Computed values

AFQMC run on SnSH₂ (Cm) finished: atomization energy per atom = 2.960 eV/atom
AFQMC run on w-BN (P63mc) finished: atomization energy per atom = 6.769 eV/atom; vs measured: BN (F-43m): cohesive energy = 6.76 eV per atom (with the zero-point energy taken out)
AFQMC run on MgP2O6 (C2/m) finished: atomization energy per atom = 5.140 eV/atom
AFQMC run on K₂MgGeO₄ (I-4) finished: atomization energy per atom = 4.547 eV/atom
AFQMC run on PbS₂ (Pnnm) finished: atomization energy per atom = 3.420 eV/atom
AFQMC run on KHO (P2₁) finished: atomization energy per atom = 3.447 eV/atom; vs measured: KHO (P21/m): cohesive energy = 980.82 kJ/mol (enthalpy of atomisation at 298.15 K)
AFQMC run on CaB2GeO6 (R-3) finished: atomization energy per atom = 6.090 eV/atom
AFQMC run on Al₃B₂P₅ (Imm2) finished: atomization energy per atom = 4.500 eV/atom
AFQMC run on NaAuF₄ (C2/m) finished: atomization energy per atom = 3.096 eV/atom
AFQMC run on CsK₂P (Fm-3m) finished: atomization energy per atom = 1.774 eV/atom
AFQMC run on InAlPAs (Cc) finished: atomization energy per atom = 3.670 eV/atom
AFQMC run on InAl2PAs2 (Cm) finished: atomization energy per atom = 3.766 eV/atom